Simulation summary

Q: What does r²SCAN give for Co$_4$YSi (P$\bar{6}$m2, hexagonal)?
A: The magnetization M is 0.93 μB per atom.
Experiment gives Co4YSi (alloy, P6/mmm) a saturation moment per atom of 0.4491 μB (5 K, SQUID saturation magnetisation).

Task: estimate the r²SCAN result for Ba2ZrNbO6 (R-3m).
Answer: magnetization M 0.00 μB per atom

Q: What does r²SCAN give for Os$_6$Y$_2$Sr$_2$NaSi$_6$ (I4/mmm, tetragonal)?
A: The magnetization M is 0.00 μB per atom.

Task: estimate the r²SCANh result for Ba3WO6 (P21/c).
Answer: magnetization M 0.00 μB per atom